With MACE-MPA-0 (machine-learned potential), we obtain for Mn₃CrO₈ (C2/m) (-1.6% [001] uniaxial strain) a volume of 9.8 Å³ per atom.

Calculations on Zr₂TiHfO₈ (I-42m) (+2.25% biaxial strain parallel to (001)) with PET-OMat-S (machine-learned potential) yield a volume of 11.6 Å³ per atom.

With GGA-PBEsol, we obtain for AlGaO₃ (R-3) a volume of 9.1 Å³ per atom.

Calculations on tetragonal BaTiO3 (P4mm) with RPBE yield a volume of 14.0 Å³ per atom. Experimentally, it has a volume of 12.81 Å³/atom (298 K, diffraction).